We ran PBE0 on perovskite Ni3MgC and found that its site-resolved spin magnetic moment of Ni is 0.10 μ_B.

When Heusler AlHfNi2 is calculated with AM05, the site-resolved spin magnetic moment of Ni is 0.00 μ_B.

Experiment gives NiO (Fm-3m) an ordered moment of 1.9 μB (for Ni). We ran HSE06+D3 on nickelous oxide (Fm-3m) (remark: D3 may have made this false) and found that its site-resolved spin magnetic moment of Ni is 1.68 μ_B.

We ran rev-vdW-DF2 on NiSO4·H2O (C2/c) and found that its site-resolved spin magnetic moment of Ni is 1.58 μ_B.

We ran r2SCAN on L21 AlZrNi2 and found that its site-resolved spin magnetic moment of Ni is 0.00 μ_B.

Experimentally, Ni3V2O8 (Cmce) has an ordered moment of 2.4 μB (single crystal, for Ni, 0.1 K, single-crystal neutron diffraction). We ran r2SCAN on Ni3V2O8 (Cmce) and found that its site-resolved spin magnetic moment of Ni is 1.61 μ_B.

As measured, NiWO4 (P2/c) has an ordered moment of 2.25 μB (for Ni, by neutron diffraction, on a single crystal). When wolframite nickel tungsten oxide is calculated with vdW-DF-cx, the site-resolved spin magnetic moment of Ni is 1.45 μ_B.

We ran r2SCANh on the neodymium nickel boride Nd3Ni13B2 (P6/mmm) (remark: 4f moments left out) and found that its site-resolved spin magnetic moment of Ni is 0.68 μ_B.

When pyrite-type nickel diselenide is calculated with rVV10, the site-resolved spin magnetic moment of Ni is 0.00 μ_B.

Experiment gives Ni3TeO6 (R3) an ordered moment of 2.03 μB (for Ni, neutron powder diffraction). We ran revPBE on Ni3TeO6 (R3) and found that its site-resolved spin magnetic moment of Ni is 1.51 μ_B.

When NiS (B8 (NiAs type), P63/mmc) is measured, the ordered moment is 1.5 μB (for Ni, at 0 K). When millerite (nickel sulphide) is calculated with BLYP, the site-resolved spin magnetic moment of Ni is 0.00 μ_B.

In the lab, NiTiO3 (R-3) shows an ordered moment of 2.25 μB (powder, for Ni, neutron diffraction). When ilmenite nickel titanium trioxide (R-3) is calculated with r2SCANh, the site-resolved spin magnetic moment of Ni is 1.68 μ_B.